[DFT-HSE06] ordered Ge0.5Si0.5O2 [I-4]: calculated band gap = 6.74 eV
[DFT-HSE06] Ag2PdF5 [C2/c]: calculated band gap = 2.73 eV
[DFT-r2SCAN] RbNi3As2 [C2/m]: calculated band gap = 0.00 eV
[DFT-HSE06] SrCd3O4 [Cmmm]: calculated band gap = 1.43 eV
[DFT-HSE06] CuCd2AlSe4 [I-4]: calculated band gap = 1.68 eV
[DFT-HSE06] Y24Al7MoO48 [P1]: calculated band gap = 2.30 eV
[DFT-r2SCAN] Zn3AuGaS5 [P1]: calculated band gap = 2.04 eV
[DFT-HSE06] ZnBeTe2 [I-42d]: calculated band gap = 2.81 eV
[DFT-r2SCAN] Cd2SiTe4 [I-4]: calculated band gap = 1.49 eV
[DFT-HSE06] K3SmBr6 [R3] (remark: 4f levels left out): calculated band gap = 5.81 eV
[DFT-HSE06] Ga7Te10 [R32]: calculated band gap = 1.61 eV
[G0W0 with spin-orbit coupling] wurtzite-derived magnesium germanium nitride: calculated band gap = 4.60 eV [measured: MgGeN2 (Pna21): band gap = 4.28 eV (film, optical transmittance)]
[DFT-HSE06] Zn2AuBS4 [I-42m]: calculated band gap = 2.35 eV
[r2SCAN+rVV10] CaPt2Zn2 [I4/mmm]: calculated band gap = 0.00 eV
[r2SCAN+rVV10] Ce4SnSb2 [I-42d]: calculated band gap = 0.00 eV
[DFT-HSE06] Sr3HgGa8(SeO3)16 [P1]: calculated band gap = 4.18 eV
[DFT-HSE06] Al8C3N4 [R-3m]: calculated band gap = 0.00 eV
[evGW0] BaSr3Ti4O12 [I4mm]: calculated band gap = 4.05 eV [measured: Ba0.25Sr0.75TiO3 (alloy, Pm-3m): band gap = 3.4 eV (film, UV-vis spectrophotometry)]
[DFT-PBEsol] LaThCo4 [F-43m]: calculated band gap = 0.00 eV
[DFT-HSE06] InNbO3 [Fd-3m]: calculated band gap = 0.00 eV
[DFT-PBEsol] Be8Si8BSb15 [C2]: calculated band gap = 0.00 eV
[DFT-HSE06] CaMn2P2 [I4/mmm]: calculated band gap = 0.77 eV
[DFT-HSE06] β-gallium(II) sulfide [P63/mmc]: calculated band gap = 2.30 eV [measured: band gap = 2.5 eV]
[DFT-r2SCAN] La3Mo4O16F [P-1]: calculated band gap = 4.01 eV
[DFT-HSE06] CsYZnTe3 [Cmcm]: calculated band gap = 2.11 eV
[G0W0 with spin-orbit coupling] Bi3O2Se3 [I4/mmm]: calculated band gap = 0.56 eV
[DFT-HSE06] Ca2TiO4 [I4/mmm]: calculated band gap = 3.44 eV
[DFT-HSE06] BaSr4Au2O8 [I4/mmm]: calculated band gap = 3.01 eV
[DFT-r2SCAN] Au2Be [I4/mmm]: calculated band gap = 0.00 eV
[DFT-r2SCAN] Ta8Mo [I4/mmm]: calculated band gap = 0.00 eV
[r2SCAN+rVV10] Ca5Rh [Pnma]: calculated band gap = 0.00 eV
[DFT-HSE06] Al4SiC4 [P63cm]: calculated band gap = 2.20 eV [measured: Al4SiC4 (hexagonal wurtzite-type Al4SiC4, P63mc): band gap = 2.5 eV (phase modulated spectroscopic ellipsometry)]